Crystal, Space group, Method, ΔE_f [eV per atom], lab value
LaNb7O12, P21/c, r2SCAN meta-GGA, -2.8, -
rock-salt MgTe, -, r2SCAN meta-GGA, -1.0, "MgTe (P63mc): formation enthalpy = -208 kJ/mol, or -1.08 eV/atom (powder, tabulated experimental enthalpy)"
Pd3Au4, Immm, r2SCAN+rVV10, -0.1, -
LiCu3S3, R3m, r2SCAN meta-GGA, -0.5, -
monoclinic HfMo2O8, C2/c, r2SCAN meta-GGA, -2.5, -
Ga27As26N, P1, r2SCAN meta-GGA, -0.4, -
Zn2TiON2, P63mc, r2SCAN meta-GGA, -1.3, -
Pd3Se8, R-3, r2SCAN meta-GGA, -0.2, -
V5SiC2, Immm, r2SCAN meta-GGA, -0.5, -
Mn3GeC, Pm-3m, r2SCAN meta-GGA, -0.1, -
Zr6C5, C2/m, r2SCAN meta-GGA, -0.9, -
Hf3SnO8, P1, HSEsol, -3.2, -
zircon-type TbAsO4, -, r2SCAN meta-GGA, -2.6, -
MgNbN2, P63/mmc, r2SCAN meta-GGA, -1.3, -
Sc2SiSe, I41/amd, r2SCAN meta-GGA, -1.3, -
Ag16In15AlSe16S16, C2, HSEsol, -0.6, -